Computed values

According to AM05, Ga₄V₂Ag [I4/mmm, no. 139] has a DOS near E_F (about ±0.2 eV) of 0.622 states/eV per atom.

According to PBEsol+DMFT, Mg₂Ni₃W [P4/mmm, no. 123] has a maximum dynamically screened moment of a d shell in the paramagnetic state of 0.066 Bohr magnetons, a max. instantaneous d moment of 0.993 Bohr magnetons and a mass enhancement m*/m of 1.202.

At the PBEsol level, Ag₂SrSe₂ [I4/mmm, no. 139] shows a m_e* of 0.08 mₑ.

At the optB88-vdW level, AlWS₄ [Cmmm, no. 65] (+5.4% shear strain between [100] and [001]) shows a lowest zone-center optical phonon frequency (negative if imaginary) of -126.1 cm⁻¹.

At the r2SCAN level, Hg4ZnS4Te [Imm2] shows a volume per atom of 26.3 Å³ per atom.

At the PBEsol level, Sr3OS2 [P-3m1] shows a bulk elastic modulus of 61 GPa.

According to mBEEF, Pt₆HfSi₄ [P-6m2, no. 187] has a calculated band gap E_g of 0.00 eV.

At the r²SCAN+D3(BJ) level, Cu2SnBr6 [R-3] (at 4 GPa) shows a volume per atom of 23.6 Å³ per atom.

At the HSE06 level, Co₂BaSi₂ [I4/mmm, no. 139] (remark: doubtful: it includes the strain energy of another functional's geometry) shows an E_form of -0.27 eV per atom.

According to PET-OMat-S (machine-learned potential), Ta₂P [P-62m, no. 189] has a volume per atom of 15.8 Å³ per atom.

According to PBEsol, Ga3Al4Sb7 [I-4m2] (remark: doubtful) has a mean electronic dielectric constant ε_∞ of 14.36, a lattice thermal conductivity at 300 K, averaged over x, y and z of 26.00 W/m·K, an in-plane (⊥ c) lattice thermal conductivity at 300 K of 29.28 W/m·K, an average κ_L at 300 K (isotopically pure) of 26.47 W/m·K and a n_∞ (orientational average) of 3.789.

At the PBEsol level, K₂H₆SiO₆ [R-3, no. 148] (remark: without LO-TO splitting) shows a highest optical phonon frequency at Γ of 3355 cm⁻¹.

According to HSE06, cubic zinc telluride (-1.6% uniaxial strain along [111]) has a calculated band gap E_g of 2.20 eV. In the lab, unstrained ZnTe (F-43m) shows a band gap of 2.26 eV (bulk).

According to PBEsol, LiRu₂W [Fm-3m, no. 225] has a bulk resistivity at room temperature of 20.9 uOhm cm.

According to r2SCAN, Al₂Au₃Ta [P4/mmm, no. 123] has a crystal density of 13.92 g/cm³, a nearest-neighbor distance averaged over all atoms of 2.757 Å, an a of 3.017 Å, a lattice constant c of 10.83 Å and an average first-shell bond length around the Au site of 2.926 Å.

According to MACE-MPA-0 (machine-learned potential), BaSiP₂O₈ [C2/m, no. 12] (at 3 GPa) has a volume per atom of 12.5 Å³ per atom.

At the WC level, NbIn₃O₄ [Imm2, no. 44] shows an E_form of -1.58 eV per atom.

At the r2SCAN level, InPdZr₆ [Pm-3, no. 200] shows a volume per atom of 21.4 Å³ per atom.

According to PBEsol+SOC, ordered Mg₀.₅Cd₀.₅Mn₂Te₃ [P3m1, no. 156] (remark: not the ground state) has a net magnetization of 1.66 Bohr magnetons per atom.

At the r²SCAN+D3(BJ) level, SiBr2Cl [C2/m] (at 2 GPa) shows a lowest zone-center optical phonon frequency (negative if imaginary) of 34.43 cm⁻¹.

According to MS1, VRh3 [Pm-3m] (+2.4% uniaxial strain along [001]) has a volume per atom of 13.5 Å³ per atom. In the lab, unstrained VRh3 (Pm-3m) shows a volume of 13.66 Å³/atom (diffraction).

According to PBEsol, Tl2LiIrCl6 [I4/m] has a bulk elastic modulus of 30 GPa.

At the PBEsol level, chalcopyrite beryllium silicon nitride [I-42d, no. 122] shows a volume per atom of 8.4 Å³ per atom. Experimentally, BeSiN2 (Pna21) has a volume of 8.36 Å³/atom (diffraction).

According to SevenNet-l3i5 (machine-learned potential), ordered MnGe₀.₅Si₀.₅As₂ [I-4, no. 82] (remark: not the ground state) has a bulk elastic modulus of 66 GPa.